Computed values

When EuTe (Fm-3m) is measured, the optical gap is 2.0 eV (NaCl structure, 300 K, absorption edge, optical absorption).
Task: estimate the optB88-vdW result for rock-salt EuTe.
Answer: computed band gap 0.00 eV

Q: What does BLYP give for calcite-type FeBO3?
A: The highest zone-center phonon frequency with LO-TO splitting is 1220 cm⁻¹.

Task: estimate the r2SCAN+D4 result for Bi2 O5 Sr2 (Pnma).
Answer: computed smallest direct gap 2.71 eV

Experiment gives CdS (P63mc) a zone-centre TO phonon of 29 meV, or 234 cm⁻¹ (wurtzite, 298 K).
Task: estimate the revPBE+D3 result for hexagonal CdS (remark: the highest polar mode's).
Answer: zone-center TO phonon frequency 239 cm⁻¹

Task: estimate the DFT (LDA) result for SrGeO3 (Pm-3m).
Answer: c33 349 GPa, c44 159 GPa and c66 159 GPa

Q: What does HSE06+D3 give for Ce1 Pt2 (Fd-3m)?
A: The heat of formation is -1.26 eV/atom.

When Ga2Se3 (Cc) is measured, the band gap is 1.98 eV (β, 300 K, electrical).
Task: estimate the r2SCAN0 result for β-Ga2Se3.
Answer: computed smallest direct gap 3.12 eV

In experiments on Cu1 La1 O1 S1 (P4/nmm), the band gap is 3.1 eV (ZrCuSiAs type).
Task: estimate the PBE0 result for Cu1 La1 O1 S1 (P4/nmm).
Answer: computed smallest direct gap 3.70 eV

Task: estimate the r2SCAN+rVV10 result for witherite (BaCO3) (Pnma).
Answer: E_coh 6.19 eV/atom

Q: What does OFR2 give for gamma-TiAl?
A: The mean atomic volume is 15.9 A^3/atom.

Task: estimate the DFT-r2SCAN result for chalcopyrite CdGeAs2 (I-42d).
Answer: mean atomic volume 25.3 A^3/atom

Experiment gives CrN (Fm-3m) a volume of 8.92 Å³/atom (diffraction).
Q: What does optB86b-vdW give for rock-salt CrN?
A: The mean atomic volume is 8.6 A^3/atom.

Experimentally, MnFe2O4 (Fd-3m) has an ordered moment of 4.6 μB (spinel, powder, for Mn, 4.2 K, mean over tetrahedral A site, about 81% Mn, rest Fe, neutron diffraction) and an ordered moment of 4.6 μB (spinel, for Fe, 4.2 K, octahedral B-site average, about 90% Fe, rest Mn, neutron diffraction).
Q: What does revPBE+D3 give for spinel MnFe2O4 (Fd-3m) (remark: D3 may have made this false)?
A: The spin magnetic moment of Mn is 3.11 Bohr magnetons and the spin magnetic moment of Fe is 3.62 Bohr magnetons.

Task: estimate the HSEsol result for delafossite CoPdO2.
Answer: rigidity modulus μ of the isotropic aggregate 109 GPa, orientation-averaged Young's modulus 287 GPa, ν_iso 0.313, c11 386 GPa, c12 148 GPa and c13 152 GPa

When B3 Cs1 O5 (P212121) is measured, the optical gap is 7.42 eV (absorption edge).
Task: estimate the HSE06 with spin-orbit coupling result for B3 Cs1 O5 (P2_12_12_1) (single point on the r2SCAN geometry).
Answer: computed band gap 7.21 eV

Experiment gives Ba1 O11 Ti5 (P21/c) a static permittivity of 41 (ceramic, at 10 GHz, hot pressed).
Task: estimate the DFT (LDA) result for Ba1 O11 Ti5 (P2_1/c).
Answer: total (electronic + ionic) dielectric constant 43.7

Task: estimate the RPA result for L12 Fe3Pt (Pm-3m) (on the r2SCAN structure).
Answer: E_coh 4.80 eV/atom

Measurements on Na3AlF6 (P21/c) find a formation enthalpy of -3309.5 kJ/mol (cryolite, 298 K).
Task: estimate the rev-vdW-DF2 result for Na3AlF6 (P21/c).
Answer: heat of formation -3.25 eV/atom

Experiment gives Cu3VS4 (P-43m) a band gap of 1.55 eV (powder, optical spectroscopy).
Task: estimate the mTASK result for sulvanite Cu3VS4 (single point on the r2SCAN geometry).
Answer: computed band gap 1.44 eV

Q: What does r2SCANh give for half-Heusler TiCoSb (F-43m)?
A: The computed band gap is 1.62 eV.

Q: What does B3LYP give for chalcopyrite AgGaS2 (I-42d) (remark: the highest of several in any direction)?
A: The zone-centre longitudinal optic mode frequency is 374 cm⁻¹.

Measurements on GdFeO3 (Pnma) find a saturation moment per atom of 0.0098 μB (orthoferrite, in a saturating field, weak ferromagnetic moment of canted antiferromagnet).
Q: What does vdW-DF3-opt2 give for GdFeO3 (Pnma) (remark: in its own antiferromagnetic order)?
A: The net magnetic moment μ is 0.00 μB per atom.

In experiments on LuFe2 (Fd-3m), the saturation moment per atom is 1 μB (upper end of the range 2.85-3.00 quoted from two earlier measurements).
Q: What does DFT-r2SCAN give for C15 LuFe2?
A: The net magnetic moment μ is 1.24 μB per atom.

When Ni2TiGa (Fm-3m) is measured, the formation enthalpy is -0.441 eV per atom (give or take 0.023, by high-temperature direct reaction calorimetry).
Task: estimate the r2SCAN+rVV10 result for Heusler Ni2TiGa.
Answer: heat of formation -0.57 eV/atom

As measured, LiF (Fm-3m) has a volume of 8.17 Å³/atom (diffraction).
Q: What does optB86b-vdW give for rock-salt LiF?
A: The mean atomic volume is 8.2 A^3/atom.

Q: What does vdW-DF-cx give for β-FeSO4 (remark: in its own antiferromagnetic order)?
A: The net magnetic moment μ is 0.00 μB per atom.

In experiments on PbF2 (Fm-3m), the highest zone-centre phonon is 257 cm⁻¹ (300 K, Raman scattering).
Task: estimate the BLYP result for beta-PbF2 (remark: without LO-TO splitting).
Answer: highest phonon wavenumber at q = 0 (without LO–TO splitting) 232 cm⁻¹

Measurements on CsF (Fm-3m) find a volume of 27.11 Å³/atom (diffraction).
Q: What does r2SCAN+rVV10 give for rock-salt CsF (Fm-3m)?
A: The mean atomic volume is 26.3 A^3/atom.

Q: What does BLYP give for Eu3 S9 Sb4 (Pnma) (remark: it relaxed far from the starting structure)?
A: The spin magnetic moment of Eu is 6.75 Bohr magnetons.

As measured, PtSn (P63/mmc) has a volume of 19.91 Å³/atom (diffraction).
Task: estimate the revPBE+D3 result for NiAs-type PtSn (P6_3/mmc).
Answer: mean atomic volume 19.9 A^3/atom

In experiments on Ge3 Ru2 (P-4c2), the band gap is 0.34 eV (tetragonal (high-temperature), high-temperature phase, from resistivity, resistivity vs temperature).
Task: estimate the rev-vdW-DF2 result for Ge3 Ru2 (P-4c2).
Answer: computed smallest direct gap 0.38 eV

In experiments on CrBr3 (R-3), the formation enthalpy is -432.6 kJ/mol (298.15 K).
Q: What does DFT (LDA) give for rhombohedral CrBr3?
A: The heat of formation is -0.69 eV/atom.